Computed values

| Compound | Symmetry | Case | Theory | Remark | Result | expt. |
|---|---|---|---|---|---|---|
| InSe | - | sheet | PBE0@PBE | - | electron affinity 3.1 eV | - |
| NiAl2 | P-3m1, #164 | neutral aluminum vacancy (V_Al), calculated in a cell of 27 atoms | DFT-r2SCAN | - | density of states within about 0.4 eV of the Fermi level 0.431 states/eV per atom | - |
| ordered Sc0.5Al0.5N(110) | P4/mmm, #123 | 6.5 Å thin film | DFT-HSE06 | - | ionization energy 4.3 eV | - |
| NaPt2Se3 | P6_3mc, #186 | - | DFT-PBEsol | - | lattice constant a 7.411 Å; lattice constant c 11.36 Å | a = 7.346, c = 11.618 Å |
| ordered AlP0.5As0.5(100) | Pmn2_1, #31 | 5.9 Å thin film | rSCAN | - | electron affinity 5.2 eV | - |
| SnGe4Si(010) | Imm2, #44 | 6.2 Å thick hydrogen-passivated film | DFT-PBEsol | - | distance between the film's outermost nuclei other than H 4.125 Å; shortest distance between two atoms other than H 2.427 Å | - |
| RuNiSi4 | P4/mmm, #123 | - | DFT-PBEsol | without LO-TO splitting | highest zone-center phonon frequency 394 cm-1 | - |
| TiPdSi2 | P2_1/m, #11 | - | DFT-PBE | - | shortest distance between two atoms 2.337 Å | - |
| TiMoN(110) | I4_1md, #109 | 5.9 Å thin film | vdW-DF-C09 | - | density of states within about 0.2 eV of the Fermi level 0.955 states/eV per atom | - |
| TiInO3 | R3c | - | PBE+rVV10L | doubtful: it includes the strain energy of another functional's geometry | formation energy -2.2 eV/atom | - |
| B20 RuSi | - | - | PBE0 | - | theoretical widest gap near the Fermi level 1.613 eV; theoretical gap between filled and empty levels 1.613 eV | band gap 0.26 eV (electrical transport) |
| TiNiGe2(100) | Pmn2_1, #31 | 5.8 Å thin film | DFT-PBEsol | - | work function 4.5 eV | - |
| BNbO4(110) | I4_1/amd, #141 | 8.9 Å thin film | PBE0@PBE | - | theoretical smallest direct gap 5.370 eV | - |
| AuCu4(10-11) | R-3m, #166 | 9.2 Å thin film | vdW-DF-C09 | doubtful: it includes the strain energy of another functional's geometry | surface energy 1.8 J/m2 | Cu0.8Au0.2 (alloy): mean surface energy 1.16 J/m² (1123 K) |
| YCI | - | atomically thin sheet | DFT-PBE | - | work function 4.4 eV | - |
| GeSiN2O | Cm, #8 | neutral copper at an interstitial site (Cu_i), 30-atom cell, μ_i = μ_i(pure element) | DFT-PBEsol | doubtful: it includes the strain energy of another functional's geometry | formation energy 2.9 eV | - |
| LaSc2BiO6 | R3 | neutral Bi interstitial, 30-atom cell | DFT-PBEsol | - | largest shift of a host atom 2.158 Å | - |
| Ti2Sn(11-20) | P6_3/mmc, #194 | 4.7 Å thin film | DFT-PBEsol | - | work function 4.3 eV | - |
| AuInTe2 | R3m, #160 | - | BLYP | - | density of states within about 0.2 eV of the Fermi level 0.248 states/eV per atom; mean Fermi velocity 3.936 10⁵ m/s | - |
| Co2PBr(11-20) | P-6m2, #187 | 8.1 Å thin film | DFT-PBE | - | surface energy 0.5 J/m2 | - |
| K2WBr5Cl | I4mm, #107 | - | DFT-PBE | doubtful: the cell and its end members may not have kept one structure | energy of mixing from K2WCl6 and K2WBr6 in the Fm-3m structure 1.719 meV/atom | - |
| CaGa4O7 | C2/c, #15 | - | DFT-PBE | - | formation energy -2.1 eV/atom | - |
| AuTlGa | Imma, #74 | - | PBE+D3(BJ) | doubtful: it includes the strain energy of another functional's geometry | formation energy 0.0 eV/atom | - |
| Hf2Zr2Te5Se3 | - | atomically thin sheet | DFT-PBEsol | - | work function 5.0 eV | - |